Computed values

Calculations on TiMgF₆ [#163] (uniaxial ε_[0001] = +3%, ε⊥ = 0) with r2SCAN meta-GGA yield a calculated band gap of 5.2 eV.

With DFT-LDA, we obtain for LuBaP₂O₈ [#164] a calculated band gap of 0.0 eV.

As measured, Ca2Sb2O7 (weberite, Imma) has a band gap of 3.9 eV. Calculations on Ca₂Sb₂O₇ [#4] with r²SCANh yield a calculated band gap of 1.9 eV.

In experiments on unstrained ZnCu2SiS4 (α, orthorhombic), the band gap is 3.25 eV. With HSE06 hybrid DFT, we obtain for ZnCu₂SiS₄ [#7] (uniaxial ε_[100] = -1.5%, ε⊥ = 0) a calculated band gap of 3.2 eV.

Measurements on unstrained PdTe (NiAs type, P63/mmc) find a band gap of 0 eV (a metal, no gap). Calculations on kotulskite (PdTe) [P63/mmc] (+1.5% shear strain between [1-100] and [0001]) with PBEsol+SOC yield a calculated band gap of 0.0 eV.

With HSE06 hybrid DFT, we obtain for PbH₄O₂Br₂ [#12] a calculated band gap of 4.3 eV.

With vdW-DF3-opt1, we obtain for KClF₆ [#166] a calculated band gap of 3.4 eV.

With r2SCAN meta-GGA, we obtain for UCo2Si2 [Fmmm] a calculated band gap of 0.0 eV.

Calculations on AsOF [#9] with rVV10 yield a calculated band gap of 3.8 eV.

Calculations on Sn₃Rh₅ [#65] with r2SCAN meta-GGA yield a calculated band gap of 0.0 eV.

With HSE06 hybrid DFT, we obtain for ZnCu₂Hf [#123] (cell parameters taken from TiCu₂Zn) a calculated band gap of 0.0 eV.

With HSE06 hybrid DFT, we obtain for Pb₄MgS₅ [#166] a calculated band gap of 0.8 eV.

Calculations on CsHBr2 [I4/mcm] with DFT-LDA yield a calculated band gap of 4.4 eV.

Measurements on unstrained TlCuTe2 (phase not stated) find a band gap of 0.9 eV. Calculations on chalcopyrite TlCuTe₂ (+1.12% shear, axes [100] and [001]) with DFT (PBEsol) yield a calculated band gap of 0.0 eV.

When unstrained InCuTe2 (chalcopyrite, I-42d) is measured, the band gap is 0.96 eV (300 K). Calculations on InCuTe₂ [#31] ((001) biaxial strain, ε = +3%) with DFT (PBEsol) yield a calculated band gap of 0.0 eV.

With HSEsol, we obtain for InSbSe₂ [#160] a calculated band gap of 0.4 eV.

With WC, we obtain for In₂PbSe₂Te₂ [#119] a calculated band gap of 0.0 eV.

With DFT-LDA, we obtain for CoPt2 [Immm] (spins up-down-up-down) a calculated band gap of 0.0 eV.

With PBEsol0, we obtain for Rb₂SBr₄ [#139] a calculated band gap of 3.8 eV.

With SOGGA11, we obtain for YNiCuZn [R3m] (+2% uniaxial strain along [11-20], other dimensions held) a calculated band gap of 0.0 eV.

Calculations on Cu₁₅Ni [#187] with DFT (PBEsol) yield a calculated band gap of 0.0 eV.

Measurements on unstrained SnBr2 (Pnma) find a band gap of 3.4 eV. Calculations on SnBr₂ [#62] (uniaxial [001] strain of +3%) with GW (G0W0 from r²SCAN) yield a calculated band gap of 3.5 eV.

Calculations on In₂SnGeGa₂Se₆ [#38] (ε_biax = +2.25% in the (001) plane, all other strains zero) with HSE12s yield a calculated band gap of 0.0 eV.

With evGW0@r²SCAN, we obtain for PbZnTe2 [I-42d] a calculated band gap of 1.3 eV.

Calculations on BiSbSeTe₂ [#5] with r²SCAN+D3(BJ) yield a calculated band gap of 0.3 eV.

With HSE06 hybrid DFT, we obtain for Ag₂SiSeTe₂ [#36] ((100) biaxial strain, ε = -1.6%) a calculated band gap of 1.3 eV.

Calculations on RuMnGe [#194] (cell parameters taken from MnCoGe) with DFT-LDA yield a calculated band gap of 0.0 eV.

Calculations on TiCuLa₃S₇ [#173] with HSE06 hybrid DFT yield a calculated band gap of 2.6 eV.

With rMS-RPBEl, we obtain for WV₂Si₆ [#21] (uniaxial [001] strain of -1%) a calculated band gap of 0.0 eV.

With r2SCAN meta-GGA, we obtain for Zr12In2SnBi [Fm-3] a calculated band gap of 0.0 eV.

As measured, Cs2TeCl6 (Fm-3m) has an optical gap of 2.51 eV (powder, optical absorption edge). With DD-r²SCANH, we obtain for vacancy-ordered double perovskite Cs₂TeCl₆ [#225] a calculated band gap of 4.8 eV.

With HSEsol, we obtain for Cu2Se3 [R-3m] a calculated band gap of 0.0 eV.